Calculated properties

Ruddlesden-Popper Ba2SnO4 (space group I4/mmm) (+1% uniaxial strain along [001]) was studied in PET-OMAD-S (machine-learned potential), where its volume per atom equals 16.4 Å^3/atom. Experiment gives unstrained Ba2SnO4 (I4/mmm) a volume of 16.17 Å³/atom (diffraction). Ti$_{2}$PdPtGe$_{2}$ (space group P$\bar{4}$m2, No. 115) was studied in r²SCAN+SOC, where its volume per atom equals 17.4 Å^3/atom.